| Formula | Symmetry | System | Functional | Remark | Result | measured |
|---|---|---|---|---|---|---|
| wurtzite Al0.75Sc0.25N with La on 16.7% of the cation sites | - | (0001) film at +2% biaxial strain, one quasi-random Al28Sc12La8N48 cell, single domain | LDA | the same calculation in r2SCAN+rVV10 missed its lab check | d33,eff of a clamped film along the film normal 17.95 pm/V | - |
| substitutional N at a lattice site 4.5 Å below the stepped Rh(211) surface | - | optimized geometry has N off its nominal site | rev-vdW-DF2 | - | N height above the topmost atoms of the clean surface -2.87 Å; displacement Δr of N from its nominal lattice site 2.04 Å; r(N–nearest Rh) 1.95 Å; net charge on nitrogen (Bader partitioning) -0.77 e; maximum host-atom displacement 0.18 Å | - |
| Si(100)-(2×1) with 0.5 ML OH and 0.5 ML H, one of each per dimer, every OH on the same side of the dimer row | - | reaction O-H* + O-MoO2Cl* → (O)2MoO2* + HCl (later ligand exchange; following O-H* + MoO2Cl2 → O-MoO2Cl* + HCl; the grafted Mo is bonded to one O of the surface), surface supercell of 1.18 nm² | r²SCAN+rVV10 | - | Mo-O bond length of the newly formed bond in the product 1.88 Å | - |
| the gas-phase dissociative ionization e⁻ + ZrMe3 → ZrMe2⁺ + CH3 + 2 e⁻ | - | - | PBE0-D3(BJ)//ωB97X-D3(BJ) | not checked against measurements | Eth (thermochemical, 0 K) 9.29 eV | - |
| decomposition of adsorbed Al(N(CH3)2)(Me-amd) to adsorbed Al(Me-amd) and adsorbed N(CH3)2 on the Al/Rh-terminated (110) surface of RhAl | - | Me-amd: N,N'-dimethylacetamidinate | harmonic transition-state theory on r²SCAN+rVV10//rev-vdW-DF2 | the same calculation in rev-vdW-DF2 missed its lab check on barriers | decadic logarithm of the forward rate coefficient in s⁻¹ at 200 °C 5.1; decadic logarithm of the forward rate coefficient in s⁻¹ at 300 °C 6.5; decadic logarithm of the forward rate coefficient in s⁻¹ at 400 °C 7.5; log10 kb (s⁻¹ per site, unit coverages) at 300 °C 8.9 | - |
| gas-phase dissociation FeCpMe(CO)⁺ → FeCp(CO) + CH3⁺ | - | - | ωB97M-V//ωB97X-D3(BJ) | not checked against measurements; a ground state's spin is unsure | D(0 K) 4.46 eV | - |
| non-crystalline Nb2O5 | - | one Ar atom, guest in the most stable position of one cell, its centre 2.98 Å from the nearest atom of the empty glass, nearest guest–host pair Ar–O at 3.15 Å | r²SCAN+rVV10 | not checked against measurements; a learned potential made the glass; bonds of the glass change | solution energy (relative to the free gas, negative if bound) -0.29 eV; zero-point energy correction to the solution energy 0.01 eV | - |
| a-SiO2 (4.1 OH/nm²) | - | reaction ethanedithiol → C2H5S2* + H* (by S-H scission, opening one of the surface's Si-O bonds; ethanedithiol = 1,2-ethanedithiol), supercell area of 1.45 nm² | r²SCAN+rVV10 | not checked against measurements; one patch of a glass that a learned potential made; the slab has a lower form | ΔE_rxn (separated reactants → adsorbed products) -0.52 eV | - |
| gaseous HCHO | - | name: formaldehyde | B2GP-PLYP-D3(BJ)//ωB97X-D3(BJ) | - | first vertical ionization energy 10.93 eV; IE_ad 10.84 eV | - |
| the reaction cyclo[CH(SiCl)CHCHCHCH]* → (Cp)* + SiCl* on Si-terminated NiSi2(111) | - | - | r²SCAN+rVV10//rev-vdW-DF2 | not checked against measurements | reaction energy with each species adsorbed separately 0.46 eV | - |
| CrB-type vanadium monoboride | Cmcm | - | RPBE | - | lattice parameter a 3.0649 Å; lattice parameter b 8.0805 Å; c 2.9843 Å | a = 3.06, b = 8.048, c = 2.972 Å (on the paper's own axes) |
| the aqueous half-reaction [Cu(C2H4N4)(H2O)5]²⁺ + e⁻ ⇌ [Cu(C2H4N4)(H2O)2]⁺ + 3 H2O | - | ligand, in any protonation state: 3-amino-1,2,4-triazole | r²SCAN-D4/SMD//B3LYP-D4 with no outer waters and a literature proton hydration energy | the same calculation in ωB97M-V/SMD missed its lab check; the method's mean absolute error on like measurements is 0.26 V | E° vs SHE 0.47 V | - |
| chlorinated monoclinic HfO2(-111), with 9.2 Cl per nm² | - | reaction HfBr4* → Hf vacancy + HfBr4(g) at a top Hf atom (originally bonded to 4 O and 3 Cl), 1.31 nm² cell | HSE06-D3(BJ)//r²SCAN+rVV10 | not checked against measurements; includes the strain of a crowded layer; may include a rearrangement of the surface | E_des of the etch product 1.97 eV | - |
| wurtzite gallium(III) nitride | - | Mo_{Ga} | r²SCAN with HSE06 band edges | - | ZPL (e⁻ capture at q = +2) 1.81 eV; lattice relaxation energy for electron capture by the +2 charge state 0.51 eV; mean phonon energy ħω for electron capture at q = +2 79 meV; lower-bound Huang-Rhys factor for capture of an electron by the defect with charge +2 6.5; classical activation energy for non-radiative electron capture by a centre of charge +2 0.82 eV; luminescence band width at 300 K for capture of an electron by the defect with charge +2 0.50 eV | - |
| polar orthorhombic (Pca21) ZrO2 with Al on 3.12% of the cation sites and Ta on 3.12% of the cation sites | - | zero external stress, random alloy modelled by one Zr30AlTaO64 SQS | LDA | not checked against measurements | direction-averaged optical permittivity 5.48 | - |
| an isolated pair of neutral Li and Ga atoms | - | lowest electronic state found, positive if the Ga end is positive | scalar-relativistic r²SCAN | - | dipole moment at R = 2.2 Å -3.94 D | - |